Simulation summary

When MnAu2Al [Fm-3m] is calculated with DFT-PBE, the volume is 16.4 Å^3/atom.

When ullmannite-type PdSbS [P213] is calculated with DFT-PBE, the volume is 20.5 Å^3/atom.

We ran DFT-PBE on rhombohedral Ag<sub>3</sub>Au<sub>2</sub>Bi [R32] and found that its volume is 19.9 Å^3/atom.

We ran PET-OMAD-S (machine-learned potential) on beta-Si3N4 [P63/m] and found that its volume is 10.5 Å^3/atom. Measurements on it find a volume of 10.39 Å³/atom (200 K, diffraction).

We ran DFT-PBE on tetragonal NaLiCu<sub>2</sub>TiSe<sub>4</sub> [P-42m] and found that its volume is 24.1 Å^3/atom.

When orthorhombic palladium monogermanide is calculated with DFT-PBEsol, the volume is 15.8 Å^3/atom. As measured, it has a volume of 15.75 Å³/atom (diffraction).

When SnSiGe2 [Pmm2] is calculated with DFT (LDA), the volume is 23.8 Å^3/atom.

We ran SevenNet-0 (machine-learned potential) on AgGaO2 [P3m1] and found that its volume is 14.2 Å^3/atom. Experiment gives AgGaO2 (Pna21) a volume of 13.59 Å³/atom (293 K, diffraction).